Calculated properties

Task: estimate the r2SCAN result for LiZrRhSn in F-43m.
Answer: volume per atom 16.8 Å^3/atom

Task: estimate the PBEsol result for TlICl6 in R-3m.
Answer: volume per atom 31.9 Å^3/atom

In experiments on RuO2 (P42/mnm), the volume is 10.45 Å³/atom (diffraction).
Q: What does MACE-MPA-0 (machine-learned potential) give for ruthenium(IV) oxide in P42/mnm?
A: The volume per atom is 11.0 Å^3/atom.

Q: What does PBEsol give for Cd2OSe in I-42d?
A: The volume per atom is 21.4 Å^3/atom.

Task: estimate the PET-OMAD-S+D3(BJ) (machine-learned potential) result for C2ClNO in P-1 (external pressure of 1 GPa).
Answer: volume per atom 15.2 Å^3/atom

Q: What does HSE12+SOC give for Au2Cu3NiSn2 in Amm2?
A: The volume per atom is 15.6 Å^3/atom.

Task: estimate the PET-OMat-S (machine-learned potential) result for La4CoPdSn8 in Cm.
Answer: volume per atom 26.9 Å^3/atom

Q: What does r2SCAN give for InGa2NAsP in Pm (Pm order with 67% unlike pairs)?
A: The volume per atom is 19.4 Å^3/atom.

Q: What does r2SCAN give for CoAg4Cu3 in P3m1?
A: The volume per atom is 14.5 Å^3/atom.

Q: What does MACE-MPA-0 (machine-learned potential) give for Ti3Pt3Ge2Si in Imm2?
A: The volume per atom is 17.7 Å^3/atom.

Q: What does SevenNet-l3i5 (machine-learned potential) give for Hf3Zr3CoBi2 in P-62m?
A: The volume per atom is 22.0 Å^3/atom.

Q: What does PET-MAD-S 1.6 (machine-learned potential) give for BaAgCl6 in C2/m?
A: The volume per atom is 26.3 Å^3/atom.

Task: estimate the optB88-vdW result for AgCo3Al4 in P4/mmm.
Answer: volume per atom 13.0 Å^3/atom

Task: estimate the r2SCAN result for ZrNbGa in I4/mmm (uniaxial strain ∥ [110]: +3%).
Answer: volume per atom 19.2 Å^3/atom

Q: What does PET-OMAD-S+D3(BJ) (machine-learned potential) give for AgI3 in R-3m (external pressure of 3 GPa)?
A: The volume per atom is 31.6 Å^3/atom.

In the lab, UAsS (P4/nmm) shows a volume of 20.18 Å³/atom (diffraction).
Q: What does PBEsol give for UAsS in I4/mmm?
A: The volume per atom is 19.1 Å^3/atom.

Task: estimate the SevenNet-0 (machine-learned potential) result for ScCuO3 in R-3c.
Answer: volume per atom 10.2 Å^3/atom

Q: What does r2SCAN+rVV10 give for TaMoCo3Cu in R3m?
A: The volume per atom is 12.7 Å^3/atom.

Task: estimate the PBEsol result for CdZnSSe in P63mc.
Answer: volume per atom 23.6 Å^3/atom

Task: estimate the PBEsol result for MgTi3Fe4 in R-3m.
Answer: volume per atom 12.5 Å^3/atom

Q: What does PBEsol give for Rb2CdGeSe4 in C2?
A: The volume per atom is 31.8 Å^3/atom.

Task: estimate the SevenNet-l3i5 (machine-learned potential) result for Rb3CoH6 in Fm-3m.
Answer: volume per atom 16.4 Å^3/atom

In the lab, unstrained Ta2SnO6 (Cc) shows a volume of 12.85 Å³/atom (diffraction).
Q: What does PBEsol give for thoreaulite (Ta2SnO6) (uniaxial strain ∥ [010]: -1%)?
A: The volume per atom is 12.9 Å^3/atom.

Q: What does PBEsol give for HfMnGaC in P-6m2 (no spin)?
A: The volume per atom is 13.1 Å^3/atom.

When unstrained AlAs (F-43m) is measured, the volume is 22.67 Å³/atom (diffraction).
Task: estimate the LDA result for NiAs-type aluminum arsenide (-1% equibiaxial strain in (0001)).
Answer: volume per atom 17.6 Å^3/atom

Q: What does MACE-MPA-0 (machine-learned potential) give for AlCo3Ag in R3m?
A: The volume per atom is 13.0 Å^3/atom.

Task: estimate the r2SCAN result for Lu6CN2 in C2/m.
Answer: volume per atom 19.1 Å^3/atom

Experiment gives unstrained Bi2SeO5 (Aem2) a volume of 15.91 Å³/atom (293 K, diffraction).
Q: What does PET-OMat-S+D3(BJ) (machine-learned potential) give for alpha-Bi2SeO5 in Aem2 (+1.5% biaxial strain in the (010) plane)?
A: The volume per atom is 16.4 Å^3/atom.

Task: estimate the PBEsol result for Sc9Al3SO2 in P-3m1.
Answer: volume per atom 17.8 Å^3/atom

Task: estimate the r2SCAN result for BaSrLaTaO6 in Cm (uniaxial strain ∥ [001]: +3%).
Answer: volume per atom 15.9 Å^3/atom

Measurements on C10H4Cl4N2O2 (C2/c) at ambient pressure find a volume of 13.57 Å³/atom (173 K, diffraction).
Q: What does r2SCAN+D3(BJ) give for C10H4Cl4N2O2 in C2/c (external pressure of 6 GPa)?
A: The volume per atom is 10.6 Å^3/atom.

Task: estimate the PBEsol result for Ta4Nb7 in P-1.
Answer: volume per atom 17.6 Å^3/atom